Formula	Space group	System	experimental value	Theory	Remark	Result
HfSiC$_{2}$	P-4m2	-	-	PBEsol	-	bulk modulus 176 GPa
ScAuGe (scandium gold germanide)	P6$_{3}$mc	under 5 GPa pressure	ScAuGe (P63mc) at ambient pressure: resistivity 60 μΩ cm (polycrystal, 300 K)	PBEsol	doubtful	resistivity from phonons at 300 K (in the basal plane) 39.02 μΩ cm; resistivity from phonons at 300 K (along c) 112.9 μΩ cm; electron-phonon coupling constant λ 0.341; electrons' mean free path at 300 K 47.35 nm
AgCuAl intermetallic	P3m1	-	-	AM05	-	volume 14.5 Å³ per atom
TiC$_{2}$ (titanium carbide)	P6/mmm	fixed TiB$_{2}$ cell	-	WC	-	calculated band gap 0.00 eV
MgTiSe3	R-3	-	-	PBE	without LO-TO splitting	top optical phonon 289 cm⁻¹
antiperovskite InSc$_{3}$N	Pm-3m	-	-	PET-OMAD-S (machine-learned potential)	-	bulk modulus 108 GPa
B11 AgTi	P4/nmm	biaxial ε$_{∥}$ = +3%, (001) plane	unstrained AgTi (P4/mmm): volume 17.17 Å³/atom (diffraction)	r2SCAN	-	volume 17.5 Å³ per atom
KS$_{3}$Br	R3m	-	-	PBEsol+D3(BJ)	doubtful	mean electron mass 1.62 electron masses
B2 ScCu	Pm-3m	-	volume 17.26 Å³/atom (diffraction)	PBEsol	-	volume 16.5 Å³ per atom
B1 YS	-	+1% uniaxial strain parallel to [110]	-	PET-OMat-S (machine-learned potential)	-	energy relative to the unstrained cell 0.183 meV/atom; uniaxial stress, positive in tension 0.307 GPa
Li$_{3}$As (lithium arsenide)	P6$_{3}$/mmc	-	volume 16.27 Å³/atom (diffraction)	PET-OMat-S (machine-learned potential)	-	volume 16.1 Å³ per atom
WC-type MoP	-	+4.5% biaxial strain in (10-10), no Poisson relaxation	-	PET-OMat-S (machine-learned potential)	-	lowest optical phonon at the zone centre (negative if imaginary) 276.9 cm⁻¹
TiCu$_{2}$Pt intermetallic	Fm-3m	-	-	PBEsol	-	density of states within about 0.2 eV of the Fermi level 1.117 states/eV per atom; mean Fermi velocity 2.871 10⁵ m/s
tetragonal rutile SnO$_{2}$	-	under 1.5 GPa pressure	SnO2 (P42/mnm) at ambient pressure: band gap 3.6 eV (bulk)	HSE06	-	calculated band gap 2.72 eV
FeAs2	Pnnm	+3% uniaxial strain along [100]	FeAs2 (Pnnm): a = 5.291, b = 5.987, c = 2.88 Å (powder XRD, on the paper's own axes); unstrained FeAs2 (orthorhombic, Pnnm): density 7.477 g/cm³ (300 K)	PBEsol	-	lattice constant a 5.409 Å; lattice constant b 5.880 Å; lattice constant c 2.815 Å; density 7.629 g/cm³; mean distance to the nearest neighbour 2.336 Å; shortest distance from As to its first shell of neighbours 2.336 Å
CdTl$_{2}$Te$_{4}$ (cadmium thallium telluride)	I-4	-	-	PBEsol	-	bulk modulus 24 GPa
B1 BaS	-	-	-	PBEsol	-	shear modulus (Hill average) 26.08 GPa; Young's modulus (Hill average) 65.97 GPa; elastic constant C11 104.8 GPa; elastic constant C12 17.60 GPa; elastic constant C44 18.24 GPa; Poisson's ratio (Hill average) 0.265
hcp Sr	P6$_{3}$/mmc	-	-	PBE	-	density of states within about 0.2 eV of the Fermi level 1.359 states/eV per atom; mean Fermi velocity 2.692 10⁵ m/s
cubic diamond (C)	-	+1.6% [001] uniaxial strain, lateral dimensions fixed	unstrained C (diamond, Fd-3m): electron mass 0.386 m_e (single crystal, conductivity, time-resolved cyclotron resonance)	PBE	-	mean electron mass 0.40 electron masses
Heusler GaNi$_{2}$Zr	-	-	a = 6.098 Å (L2_1 Heusler, polycrystal, 300 K, powder XRD Rietveld)	PBEsol	-	lattice constant a 6.033 Å; density 8.419 g/cm³; mean distance to the nearest neighbour 2.612 Å
SrAu$_{2}$Si$_{2}$ (strontium gold silicide)	I4/mmm	-	-	PBEsol	without LO-TO splitting	top optical phonon 387 cm⁻¹
CaGe$_{2}$ (calcium germanide)	I4/mmm	-	-	PBEsol	without LO-TO splitting	top optical phonon 228 cm⁻¹
wurtzite SiGe	P63mc	+3.6% biaxial strain in the (0001) plane	-	GFN1-xTB (tight binding)	-	energy relative to the unstrained cell 27.75 meV/atom; mean in-plane stress, positive in tension 4.910 GPa
rock salt LiCl	-	-	shear modulus 19.23 GPa (NaCl structure, polycrystal, 298 K, Voigt-Reuss-Hill average of single-crystal constants, from single-crystal elastic constants), Young's modulus 47.97 GPa (NaCl structure, polycrystal, 298 K, Voigt-Reuss-Hill average of single-crystal constants, from single-crystal elastic constants), C11 49.4 GPa (rock-salt, single crystal, 298 K), C12 23.1 GPa (single crystal, 295 K), C44 24.6 GPa (single crystal, 300 K), Poisson's ratio 0.248 (rock salt, 295 K, Hill average of measured single-crystal constants, ultrasonic pulse)	PET-OMAD-S (machine-learned potential)	-	shear modulus (Hill average) 23.37 GPa; Young's modulus (Hill average) 57.05 GPa; elastic constant C11 62.23 GPa; elastic constant C12 19.94 GPa; elastic constant C44 24.97 GPa; Poisson's ratio (Hill average) 0.221